DFT-PBEsol run on SnWO5 (space group Pm), +1.6% biaxial strain in the (001) plane finished: unit cell dimension a = 3.851 angstrom, lattice parameter b = 3.826 angstrom, cell parameter along the c axis = 6.745 angstrom, mass per unit volume = 6.502 g/cm^3, average distance from each atom to its closest neighbor = 1.893 angstrom, smallest first-neighbour distance of oxygen = 1.789 angstrom
DFT-r2SCAN run on CrF2 (space group P21/c) finished: unit cell dimension a = 3.547 angstrom, lattice parameter b = 4.677 angstrom, cell parameter along the c axis = 5.532 angstrom, mass per unit volume = 3.845 g/cm^3, average distance from each atom to its closest neighbor = 1.982 angstrom, β (conventional cell) = 122.1 deg [lab value: a = 3.513, b = 4.713, c = 5.565 Å (293 K, powder XRD, on the paper's own axes), density 3.79 g/cm³ (298 K)]
PBE+U run on Fe5B3O9F (space group Cm) finished: unit cell dimension a = 7.802 angstrom, lattice parameter b = 15.57 angstrom, cell parameter along the c axis = 3.208 angstrom, β (conventional cell) = 100.2 deg
DFT-r2SCAN run on Nb4TiCN4 (space group R3m), at 5 GPa finished: unit cell dimension a = 3.081 angstrom, cell parameter along the c axis = 38.15 angstrom, mass per unit volume = 7.746 g/cm^3, average distance from each atom to its closest neighbor = 2.163 angstrom, smallest first-neighbour distance of niobium = 2.158 angstrom, longest Nb bond length in the first coordination shell = 2.247 angstrom
DFT-PBEsol run on ordered W0.5Mo0.5N (space group P-6m2) finished: unit cell dimension a = 2.832 angstrom, cell parameter along the c axis = 11.39 angstrom, mass per unit volume = 12.92 g/cm^3, average distance from each atom to its closest neighbor = 2.160 angstrom
DFT-PBE run on Ba2LaTaO6 (space group R-3) finished: unit cell dimension a = 6.199 angstrom, cell parameter along the c axis = 14.94 angstrom, mass per unit volume = 6.917 g/cm^3, average distance from each atom to its closest neighbor = 2.205 angstrom
DFT-PBEsol run on ordered Ta0.6Nb0.4C (space group R-3m), +1% equibiaxial strain in (0001) finished: unit cell dimension a = 3.175 angstrom, cell parameter along the c axis = 38.22 angstrom, mass per unit volume = 11.78 g/cm^3, average distance from each atom to its closest neighbor = 2.228 angstrom, smallest first-neighbour distance of niobium = 2.230 angstrom, longest Nb bond length in the first coordination shell = 2.243 angstrom
DFT-PBE run on ordered In0.5Al0.5Bi (space group R-3m), -1.5% strain applied along the [0001] axis finished: unit cell dimension a = 4.294 angstrom, cell parameter along the c axis = 21.96 angstrom, mass per unit volume = 7.953 g/cm^3, average distance from each atom to its closest neighbor = 3.020 angstrom, smallest first-neighbour distance of aluminum = 2.954 angstrom, longest Al bond length in the first coordination shell = 2.954 angstrom